formula & symmetry & case & functional & theoretical band gap [eV] & expt. \\
\hline
Ti$_2$NbCo$_6$Ni$_3$ & R3m & +0.5% biaxial strain parallel to (11-20) & HSE & 0.00 & - \\
A15 triniobium aluminide & Pm-3n & -1% uniaxial strain parallel to [001] & TASK & 0.00 & unstrained Nb3Al (Pm-3n): band gap 0 eV (a metal, no gap) \\